At the LDA level, GaAlZn3O6 [Pm] shows a volume of 10.5 Å³/atom. At the SevenNet-l3i5 (machine-learned potential) level, NiPtSi2 [Pmc21] shows a volume of 13.7 Å³/atom. According to PBEsol, Ru3Al2Hf [P-3m1] has a volume of 14.3 Å³/atom. According to PBE, K8Sb5P [Cm] has a volume of 39.7 Å³/atom. At the r2SCAN level, VMoWNbO8 [Pmmm] (remark: doubtful) shows a volume of 10.9 Å³/atom. According to PET-OMat-S (machine-learned potential), ZnCd2SeTe2 [P3m1] has a volume of 31.9 Å³/atom. At the PET-OMat-S (machine-learned potential) level, rock-salt neodymium(III) nitride shows a volume of 17.2 Å³/atom. Experiment gives it a volume of 17.18 Å³/atom (diffraction). According to LDA, Ga4AsP3 [P-43m] has a volume of 20.3 Å³/atom. At the SevenNet-0 (machine-learned potential) level, Al3GaO6 [R3] shows a volume of 9.1 Å³/atom. At the PBE+D3(BJ) level, VTiTe4 [P2/m] shows a volume of 24.4 Å³/atom. According to PET-OMAD-S (machine-learned potential), AlIn2P3 [P1] has a volume of 23.6 Å³/atom. At the PBE level, Sn2MgO3 [P21/m] shows a volume of 18.8 Å³/atom. According to r2SCAN+D4, Cu8O2SeS [F-43m] has a volume of 16.4 Å³/atom. According to r2SCAN, tantalum(V) oxide (Ta2O5) [Cm] has a volume of 12.9 Å³/atom. Measurements on Ta2O5 (Pmmm) find a volume of 12.73 Å³/atom (diffraction). According to CHGNet 0.3.0 (machine-learned potential), β-iron monoboride has a volume of 8.0 Å³/atom. In experiments on FeB (Pnma), the volume is 8.23 Å³/atom (300 K, diffraction). At the PET-OMat-S (machine-learned potential) level, Zn2HgCdS4 [P3m1] shows a volume of 23.3 Å³/atom.